Calculated properties

formula  symmetry  system  functional  remark  net magnetization [μB per atom]  observed
Mn3BeSe4  R3m, #160  cell parameters taken from BeZn3Se4  HSE06 hybrid DFT  -  1.88  -
CuCaF6  R-3, #148  +0.8% equibiaxial strain in (0001)  r2SCAN meta-GGA  -  0.12  -
CdMnTe2  Pmm2  -  PBEsol+SOC  not the ground state  1.25  -
InNi4Gd  F-43m, #216  -  AM05+U  -  1.16  saturation moment per atom = 1.15 μB (powder, 2 K, SQUID magnetometry)
Ga2NiFe5  I4/mmm, #139  -3% biaxial strain parallel to (100), zero out-of-plane strain  optB86b-vdW  -  1.42  -
Cu2CoSnSe4  I-42m  -  HSE06 hybrid DFT  -  0.00  -
Pd2Pt8WCr  Fmmm, #69  -  HSE06 hybrid DFT  -  0.09  -
RhRuMnHf  F-43m, #216  -  DFT-LDA  -  1.02  -
paramontroseite VO2  Pnma, #62  -2% equibiaxial strain in (001)  r2SCAN meta-GGA  -  0.33  -
ZrMoSe4  C2/m  -  rVV10  -  0.12  -
TiCo7  Fm-3m  on the lattice of TiRh7  r2SCAN+rVV10  doubtful  1.38  -
Mn2Fe2PdNi  P2/m  -  PBEsol+SOC  -  2.22  -
Mn2ScSi2  I4/mmm, #139  -  PBEsol+SOC  -  0.67  -
ordered MnFeHf0.5Zr0.5Si2  C222, #21  +3.6% shear, axes [010] and [001]  DFT (PBEsol)  -  0.59  -
Mn2F3I  Cm, #8  -  PBEsol+SOC  not the ground state  1.67  -
SnMnBa  P4/nmm, #129  -  TASK  -  0.00  -